First-principles data

Formula  Symmetry  System  Functional  Remark  Result  measured
SbAs  P2/m  -  MACE-MPA-0 (machine-learned potential)  -  volume 27.7 Å³/atom  SbAs (R-3m): volume = 25.35 Å³/atom (diffraction)
W2MoGe3Si3  Cm  -  SevenNet-0 (machine-learned potential)  -  bulk modulus 180 GPa  -
Ba2SrTi3O9  Pm  -2.4% biaxial strain in the (001) plane  B3LYP  -  calculated band gap 3.75 eV  -
Zr2SSe3  P-3m1  P-3m1 ordering, 25% unlike pairs  GFN1-xTB (tight binding)  doubtful: it relaxed to a cell whose proportions differ from the given one's by over 8%  volume 23.7 Å³/atom  -
eskolaite (Cr2O3)  -  -  PBE  doubtful  mean electron effective mass 3.63 m_e  -
CdZn4S5  R3m  -  SevenNet-0 (machine-learned potential)  -  formation energy -0.76 eV/atom  -
Ge5Si3  R3m  -1.5% biaxial strain parallel to (0001)  LDA  doubtful: the gap is so narrow that the bands may be crossed or inverted  calculated band gap 0.11 eV  -
SnO2  P3221  -  PBE+D3  doubtful: it includes the strain energy of another functional's geometry  formation energy -1.37 eV/atom  SnO2 (tetragonal, P42/mnm): formation enthalpy = -577.6 kJ/mol (298.15 K)